With SevenNet-0 (machine-learned potential), we obtain for PdNi7Ge4 (space group P-3m1) an atomic volume of 12 Å³ per atom. With SevenNet-l3i5 (machine-learned potential), we obtain for ZnTe (space group P6_422) an atomic volume of 27 Å³ per atom. As measured, ZnTe (F-43m) has a volume of 28.22 Å³/atom (diffraction). Calculations on RuAuP (space group F-43m) with r2SCAN yield an atomic volume of 15 Å³ per atom. With PET-MAD-S 1.6 (machine-learned potential), we obtain for Zr6GeSb2 (space group P-62c) an atomic volume of 22 Å³ per atom. Calculations on C31H19N3 (space group Cc) with rVV10 yield an atomic volume of 10 Å³ per atom. Experiment gives it a volume of 10.31 Å³/atom (102 K, diffraction). Calculations on Pt2Ga (space group P6_3/mmc) with PBEsol yield an atomic volume of 15 Å³ per atom. Experimentally, Pt2Ga (Pmma) has a volume of 14.74 Å³/atom (diffraction). With PBEsol, we obtain for ZnSbAs (space group P3m1) (-1.5% biaxial strain in the (0001) plane) an atomic volume of 21 Å³ per atom. With BLYP, we obtain for AuMnO2 (space group R-3m) an atomic volume of 13 Å³ per atom.